Computed values

Experiment gives RuAl (Pm-3m) a volume of 13.39 Å³/atom (diffraction).
Task: estimate the HISS result for RuAl in P213.
Answer: mean atomic volume 14 Å³ per atom